Calculated properties

Measurements on MgMn2O4 (phase not stated) find a saturation moment per atom of 0.029 μB (4.2 K, approximate). At the PBE+U level, magnesium manganite (MgMn2O4) (space group Fddd, No. 70) shows a net moment of 0.00 μB per atom.
At the rVV10 level, RuTiBa2O6 (space group P4/mmm, No. 123) shows a net moment of 0.08 μB per atom.
According to DFT-r2SCAN, NbFePb2O6 (space group P4/mmm, No. 123) has a net moment of 0.48 μB per atom.
When SnFeCo2 (Fm-3m) is measured, the saturation moment per atom is 1.295 μB (film, 5 K, magnetometry). According to WC, Heusler SnFeCo2 has a net moment of 1.33 μB per atom.